First-principles data

Within PBE, ordered In₀.₅Ga₀.₂₅Al₀.₂₅N (P3m1, trigonal) (-2.4% [0001] uniaxial strain) is found to have a calculated band gap of 0.72 eV.
Within PET-OMat-S (machine-learned potential), HfTiVN3 (P3m1) is found to have an energy of formation of -1.52 eV/atom.
Hg₃S₂Te (I4/mmm, tetragonal) was studied in LDA (remark: without LO-TO splitting), where its top optical phonon equals 242 cm-1.
half-Heusler NbFeBi was studied in PBEsol (remark: without LO-TO splitting), where its top optical phonon equals 250 cm-1.
Ag2SnSi (Pmn21) was studied in PBE, where its density of states within about 0.2 eV of the Fermi level equals 0.387 states/eV per atom.
Within PBEsol, AuGaTe₂ (P3̄m1, trigonal) is found to have an energy of formation of -0.09 eV/atom.
LaAgOSe (I4₁md, tetragonal) (at 2 GPa) was studied in PBEsol, where its volume equals 19.1 Å³/atom.
CoAg (R3̄m, rhombohedral) (+1.5% [0001] uniaxial strain) was studied in EAM (force field), where its volume equals 14.4 Å³/atom.
Within PBE+D3(BJ), hexagonal GaTe (P6₃/mmc, hexagonal) (remark: doubtful: the average over energy may be far from the value at the Fermi level itself, and can even change the other way) is found to have a density of states at the Fermi level of 0.010 states/eV per atom.
NbZr₂TiO₈ (I4̄, tetragonal) was studied in WC, where its calculated band gap equals 0.00 eV.
LaAs (P6₃/mmc, hexagonal) (optimized from the NiAs prototype) was studied in MACE-MPA-0 (machine-learned potential), where its bulk modulus equals 64 GPa. In the lab, LaAs (Fm-3m) shows a bulk modulus of 92 GPa.
ordered AsTeCl₀.₅I₀.₅ (P3m1, trigonal) was studied in GW (G0W0 from PBEsol), where its calculated smallest direct gap equals 1.154 eV.
ordered Hf₀.₇₅Ti₀.₂₅C (P4/mmm, tetragonal) was studied in r²SCAN+SOC (remark: doubtful: it includes the strain energy of another functional's geometry), where its energy of formation equals -1.07 eV/atom.
Cr2PAs (Pmn21) (+3% uniaxial strain along [010]) was studied in PBEsol, where its density of states within about 0.2 eV of the Fermi level equals 1.052 states/eV per atom, its spin polarisation near the Fermi level equals 26.80 % and its largest spin moment on one atom equals 0.753 μB.
Within PBE, YReOs₂Si₂ (Cmmm, orthorhombic) (remark: doubtful) is found to have a density of states within about 0.2 eV of the Fermi level of 0.722 states/eV per atom.
zinc-blende AlN was studied in PBEsol, where its mean electronic relative permittivity equals 4.638. In the lab, AlN (F-43m) shows an electronic permittivity of 4.2 (zinc blende).
Ga5PAs4 (I-4) was studied in HSE06@PBE, where its calculated smallest direct gap equals 1.772 eV. Measurements on GaP0.2As0.8 (alloy, F-43m) find a band gap of 1.67 eV (polycrystal, 1e+17 carriers per cm³, 300 K, direct, electroreflectance).
Ti₂NbMoC₄ (R3m, rhombohedral) was studied in optB88-vdW, where its energy of formation equals -0.68 eV/atom.
Within MACE-MPA-0 (machine-learned potential), Hf4WSi5 (R-3m) is found to have a lowest optical phonon at the zone centre (negative if imaginary) of 63.85 cm⁻¹.
Within revTPSS, NiRhCo₂ (P3m1, trigonal) is found to have a density of states within about 0.2 eV of the Fermi level of 0.986 states/eV per atom, a mean Fermi velocity of 3.160 10⁵ m/s, a spin polarisation near the Fermi level of -47.32 % and a largest spin moment on one atom of 1.773 μB.
Within PET-OMat-S (machine-learned potential), MoN (P6₃/mmc, hexagonal) is found to have an energy relative to the WC type structure of -79.87 meV/atom.
2H-GeC was studied in PBEsol (remark: without LO-TO splitting), where its top optical phonon equals 754 cm-1.
Within PBEsol, ordered Ge₀.₈₇₅Si₀.₁₂₅ (P3m1, trigonal) (under biaxial strain of +3% in the (0001) plane) is found to have a lattice constant a of 4.109 Å, a lattice constant c of 12.93 Å, a density of 4.710 g/cm³, a mean distance to the nearest neighbour of 2.460 Å, a shortest distance from Si to its first shell of neighbours of 2.405 Å and a longest distance from Si to its first shell of neighbours of 2.482 Å.
rock-salt KCl (Fm-3m) was studied in PBE, where its Poisson's ratio (Hill average) equals 0.259, its longitudinal speed of sound in a polycrystal equals 3.882 km/s, its transverse speed of sound in a polycrystal equals 2.216 km/s and its elastic Debye temperature equals 229.8 K. Measurements on it find a Poisson's ratio of 0.279 (295 K, Voigt-Reuss-Hill average of measured elastic constants), a longitudinal speed of sound of 3.88 km/s (298 K), a transverse speed of sound of 2.175 km/s (295 K, Voigt-Reuss-Hill average of measured elastic constants) and a Debye temperature of 227 K (from elastic constants at ordinary temperatures).